{"formula": "Ba2CuMoSe6", "sg": "I4/m", "xc": "AM05", "calculated electronic band gap [eV]": 0.00}
{"formula": "Au4GaPb", "sg": "R3", "case": "at 3 GPa", "xc": "DFT-PBEsol", "volume [Å³ per atom]": 18.9}
{"formula": "EuPdZn", "sg": "Pnma", "xc": "PBE+U", "formation energy [eV per atom]": -0.59}
{"formula": "alpha-copper indium diselenide", "case": "+0.8% uniaxial strain along [110]", "xc": "PET-OMat-S (machine-learned potential)", "volume [Å³ per atom]": 25.4, "measured": "unstrained CuInSe2 (I-42d): volume = 24.30 Å³/atom (293 K, diffraction)"}
{"formula": "4H-silicon", "sg": "P6_3/mmc", "xc": "rSCAN", "directional harmonic mean hole mass ⟨1/mh*⟩⁻¹ [m_e]": 0.270, "measured": "Si (Fd-3m): hole mass = 0.537 m_e"}
{"formula": "Ni2PAs", "sg": "P-6m2", "case": "+3% biaxial strain in the (0001) plane, other dimensions held", "xc": "BLYP", "density of states N(E) averaged over approximately EF ± 0.2 eV [states/eV per atom]": 0.680, "ΔE vs. the undeformed cell [meV atom⁻¹]": 19.39, "average in-plane stress (tensile positive) [GPa]": 7.017}
{"formula": "PbAl2ZrO6", "sg": "I-42m", "case": "at 10 GPa", "xc": "DFT-PBE", "calculated lowest direct bandgap [eV]": 2.788}
{"formula": "TiNb3Ru4", "sg": "P4/mmm", "case": "-3.6% biaxial strain in the (001) plane, other dimensions held", "xc": "SevenNet-0 (machine-learned potential)", "ΔE vs. the undeformed cell [meV atom⁻¹]": 63.36, "average in-plane stress (tensile positive) [GPa]": -19.01}
{"formula": "ScGaN2", "sg": "R-3m", "case": "on the lattice of ScInN2", "xc": "GW (G₀W₀@PBEsol)", "calculated lowest direct bandgap [eV]": 2.637}
{"formula": "Ge7Si5", "sg": "C2", "xc": "DFT (r2SCAN)", "volume [Å³ per atom]": 21.6}
{"formula": "α-CsCl", "sg": "Pm-3m", "case": "-0.75% biaxial strain in the (001) plane", "xc": "DFT-PBEsol", "⟨ε∞⟩": 2.997, "directionally averaged long-wavelength refractive index": 1.731, "birefringence (ne − no)": 0.002, "measured": "unstrained CsCl (Pm-3m): electronic permittivity = 2.63 (290 K), refractive index = 1.6418 (at 589 nm)"}
{"formula": "ZnGa6SiN8", "sg": "Pm", "case": "at 6 GPa", "xc": "DFT-PBEsol", "lattice parameter along the a axis [angstrom]": 5.450, "unit-cell edge length b [angstrom]": 3.109, "cell length c [angstrom]": 10.19, "density [g/cm3]": 6.003, "mean nearest-neighbour distance [angstrom]": 1.867, "minimum distance from N to its nearest neighbors [angstrom]": 1.709}
{"formula": "InGa4AsSb4", "sg": "R3m", "case": "+1% biaxial strain in the (0001) plane", "xc": "DFT-PBEsol", "volume [Å³ per atom]": 29.0}
{"formula": "ScAlN2", "sg": "P3m1", "case": "at 5 GPa", "xc": "DFT (r2SCAN)", "remark": "doubtful", "directional harmonic mean hole mass ⟨1/mh*⟩⁻¹ [m_e]": 5.794}
{"formula": "Ag3Cu3Sn2", "sg": "Pm", "case": "-1% uniaxial strain along [001]", "xc": "DFT-PBE", "remark": "doubtful", "ΔE vs. the undeformed cell [meV atom⁻¹]": 0.529}
{"formula": "Zn2SnSiO6", "sg": "R3", "xc": "rigid-ion Morse (force field)", "remark": "without LO-TO splitting", "highest Γ-point phonon frequency [cm^-1]": 835}
{"formula": "W2MoN3", "sg": "P-6m2", "case": "-3% uniaxial strain along [1-100]", "xc": "DFT-PBE", "volume [Å³ per atom]": 10.1}
{"formula": "BaSrHfRuO6", "sg": "F-43m", "xc": "DFT-PBEsol", "density of states N(E) averaged over approximately EF ± 0.2 eV [states/eV per atom]": 0.265, "spin polarization near the Fermi level [%]": -94.14, "largest local magnetic moment (spin contribution) [Bohr magnetons]": 1.511}
{"formula": "Nb3V3Sn2", "sg": "R32", "case": "+1.6% biaxial strain in the (0001) plane, other dimensions held", "xc": "RPBE", "calculated electronic band gap [eV]": 0.00}
{"formula": "InGaAsSb", "sg": "Pmm2", "case": "+1.5% biaxial strain in the (001) plane", "xc": "mBJ", "calculated lowest direct bandgap [eV]": 0.286}
{"formula": "MgZn3O4", "sg": "P3m1", "case": "-2% uniaxial strain along [0001]", "xc": "PBE+D4", "calculated lowest direct bandgap [eV]": 1.164, "measured": "Mg0.25Zn0.75O (alloy, wurtzite, P63mc): band gap = 3.8 eV (film, 300 K, optical absorption)"}
{"formula": "EuMnSiO4", "sg": "P212121", "xc": "PBE+U", "magnetic moment [μB per atom]": 0.00}
{"formula": "SnGe2SiO8", "sg": "Pmmm", "case": "-1% uniaxial strain along [010]", "xc": "HSE06@PBE", "calculated lowest direct bandgap [eV]": 3.038}
{"formula": "ZnInGaTe4", "sg": "C2", "xc": "DFT-PBEsol", "remark": "doubtful: it relaxed to a cell whose proportions differ from the given one's by over 8%", "εs": 14.1}
{"formula": "MoSe2 (molybdenum diselenide)", "case": "ultrathin sheet", "xc": "PBEsol+SOC", "conduction-band effective mass [m_e]": 0.49}
{"formula": "3R-tungsten disulfide", "case": "-2.4% biaxial strain in the (0001) plane", "xc": "PBE+D3(BJ)", "lattice parameter along the a axis [angstrom]": 3.081, "cell length c [angstrom]": 18.33, "density [g/cm3]": 8.197, "mean nearest-neighbour distance [angstrom]": 2.393, "minimum distance from W to its nearest neighbors [angstrom]": 2.393, "longest W–X distance (X = first-shell neighbor) [angstrom]": 2.394, "measured": "unstrained WS2 (3R, R3m): a = 3.158, c = 18.49 Å, density = 7.73 g/cm³"}
{"formula": "Ge2Si", "sg": "P-3m1", "xc": "PET-OMAD-S (machine-learned potential)", "volume [Å³ per atom]": 21.7}
{"formula": "Zn2AsBr", "sg": "R3m", "case": "+1.5% shear strain between [0001] and [1-100]", "xc": "DFT (LDA)", "mean nearest-neighbour distance [angstrom]": 2.395, "minimum distance from Zn to its nearest neighbors [angstrom]": 2.311, "longest Zn–X distance (X = first-shell neighbor) [angstrom]": 2.343}
{"formula": "BaPdO2", "sg": "P4/mmm", "xc": "DFT-PBEsol", "formation energy [eV per atom]": -1.61}
{"formula": "Ga2AlPAs2", "sg": "P3m1", "case": "+2.4% uniaxial strain along [0001]", "xc": "DFT-PBE", "lattice parameter along the a axis [angstrom]": 3.989, "cell length c [angstrom]": 10.04, "density [g/cm3]": 4.171, "mean nearest-neighbour distance [angstrom]": 2.447, "minimum distance from As to its nearest neighbors [angstrom]": 2.466, "longest As–X distance (X = first-shell neighbor) [angstrom]": 2.522}
{"formula": "SnSe2", "sg": "Ibam", "xc": "PBE+D3", "calculated lowest direct bandgap [eV]": 1.488, "measured": "SnSe2 (CdI2 type, P-3m1): smallest direct gap = 1.97 eV (single crystal, 77 K, allowed direct transitions, optical absorption edge)"}
{"formula": "YAlN2", "sg": "P4/mmm", "xc": "DFT-PBE", "lowest optical phonon frequency at Γ (imaginary shown as negative) [cm^-1]": -311.9}